According to rSCAN, TiMo (Cmmm, orthorhombic) has a computed band gap of 0.00 eV.
According to DFT (LDA), Ge4S2SeTe (Pm) (+1% biaxial strain in the (001) plane) has a computed band gap of 0.31 eV.
According to vdW-DF2, zirconium diarsenide (Pnma, orthorhombic) (strained +2.25% in shear between [100] and [010]) has a computed band gap of 0.00 eV.
At the DFT-r2SCAN level, Zr2SiN4 (Fd-3m, cubic) shows a computed band gap of 0.00 eV.
According to DFT-r2SCAN, zinc-blende cadmium(II) sulfide (F-43m, cubic) has a computed band gap of 1.43 eV. In experiments on CdS (F-43m), the band gap is 2.4 eV (sphalerite).
According to DFT-HSE06, GeSi2O6 (C2, monoclinic) (uniaxial strain ε = +1.2% along [100]) has a computed band gap of 6.47 eV.
According to HSE03, lithium orthotitanate (Cmcm, orthorhombic) (uniaxial strain ε = +0.5% along [001]) has a computed band gap of 6.06 eV.
According to DFT (LDA), stishovite (silicon(IV) oxide) has a computed band gap of 5.99 eV. As measured, it has an optical gap of 8.75 eV (single crystal, 290 K, optical absorption threshold).
According to DFT (LDA), tetragonal SrTiO3 (I4/mcm) has a computed band gap of 1.89 eV. In the lab, SrTiO3 (I4/mcm) shows a band gap of 3.26 eV (perovskite, single crystal, 3 K, optical absorption).
According to DFT-r2SCAN, stannite Cu2HgSnSe4 (strained +1.5% in shear between [100] and [001]) has a computed band gap of 0.00 eV. Experiment gives unstrained Cu2HgSnSe4 (stannite, I-42m) a band gap of 0.17 eV (300 K, direct).
At the HSEsol level, Ga3AlP2As2 (Cm, monoclinic) (uniaxial strain ε = +0.75% along [001]) shows a computed band gap of 1.76 eV.
According to DFT-r2SCAN, AuAg4 (Ccce, orthorhombic) (using the AuSn4 cell parameters) has a computed band gap of 0.00 eV.